First-principles data

formula	space group	case	measured	method	remark	formation energy [eV per atom]
Cd2Se3Te3Zn4	P3m1, no. 156	-	-	MS-B86bl	-	-0.48
RuCo4Ir3	Pmmm	-	-	DFT-LDA	doubtful: it includes the strain energy of another functional's geometry	0.04
Cu2SbSn	Cmmm, no. 65	-	-	PET-OMat-S (machine-learned potential)	doubtful: it relaxed to a cell whose proportions differ from the given one's by over 8%	0.24
Ti2IrPtNi2Al2	P-4m2	-	-	hybrid DFT (HSE06)	-	-0.90
C6Nb2Si3W	P3m1, no. 156	-	-	DFT (r2SCAN)	-	-0.04
Cu2ZnSiSSe3	Cm	Cm order with 50% unlike pairs	-	DFT (PBEsol)	-	-0.43
chalcopyrite CuInS2	-	-	formation enthalpy -221.7 kJ/mol, or -0.5744 eV/atom	DFT-LDA	doubtful: it includes the strain energy of another functional's geometry	-0.59
TiTe2	Pa-3	-	TiTe2 (P-3m1): formation enthalpy -50.9 kcal/mol	DFT (r2SCAN)	doubtful: it includes the strain energy of another functional's geometry	-0.60
Fe3TlCd2	P4/mmm	-	-	DFT-LDA	-	0.51
Ni2O7Sc2	Fd-3m, no. 227	-	-	DFT (PBEsol)	-	-2.09
HfS6Sn2	P-31m, no. 162	-	-	r2SCAN+rVV10	-	-0.95
CsMnOSe	P4/nmm, no. 129	-	-	DFT (PBEsol)	not the ground state	-0.44